formula & space group & system & method & volume [Å³/atom] & observed \\
\hline
ordered BeGe$_{0.5}$Si$_{0.5}$N$_{2}$ & Pc & - & DFT (r2SCAN) & 8.8 & - \\
LiAgCl$_{2}$ & R-3m & - & DFT (r2SCAN) & 19.2 & - \\
KCdBrCl$_{2}$ & Pnma & no spin & r2SCAN+rVV10 & 27.3 & - \\
CaY$_{5}$Al$_{3}$ & Pnma & - & DFT (r2SCAN) & 26.9 & - \\
K$_{3}$Cu$_{2}$Au$_{11}$ & Immm & - & DFT (r2SCAN) & 20.9 & - \\
Mg9In14GeS32 & Cmm2 & - & DFT (r2SCAN) & 22.3 & - \\
Cr$_{3}$VO$_{6}$ & R-3 & - & r2SCAN+U & 9.8 & - \\
ZnV$_{2}$O$_{6}$ & C2/m & - & HSEsol & 12.3 & ZnV2O6 (C2): volume = 11.07 Å³/atom (diffraction) \\